Calculated properties

Compound & Space group & Case & Theory & Computed band gap [eV] & experimental value \\
\hline
Sr4Zr3O10 & #42 & - & HSE06 & 4.85 & - \\
Sr2Ag2NiO2Se2 & #139 & - & r2SCAN+rVV10 & 0.63 & - \\
Ca3SnTe4 & #123 & - & r2SCANh & 1.15 & - \\
KSbO2 & #15 & - & r2SCAN+rVV10 & 2.17 & - \\
K2TiO3 & Pnma & - & DD-r2SCANH & 6.97 & - \\
As2Te2S & R-3m & - & HSE06 & 1.02 & - \\
SrCa2O3 & #164 & - & HSE06 & 5.00 & - \\
Li32Ta31MoO64 & #8 & - & r2SCAN & 1.10 & - \\
Sc4RhCu3 & #229 & - & r2SCAN & 0.00 & - \\
TiGe15Te8Se8 & P1 & - & HSE06 & 0.82 & - \\
defect chalcopyrite mercury indium selenide & - & - & HSE06 & 1.45 & band gap = 1.58 eV (experimental column of Table 2) \\
Cu2GaAlTe4 & #82 & - & r2SCAN+rVV10 & 0.96 & Cu2GaAlTe4 (alloy, I-42d): band gap = 1.42 eV (nanostructure) \\
La8YSc7O24 & P-1 & - & HSE06 & 5.89 & - \\
calcium orthogermanate (Ca2GeO4) & #74 & - & HSE06 & 4.95 & - \\
Mg16Sn16(CN2)N30 & #1 & NM calculation & r2SCAN & 0.00 & - \\
Zr32GeTe31 & Cm & - & r2SCAN & 0.00 & - \\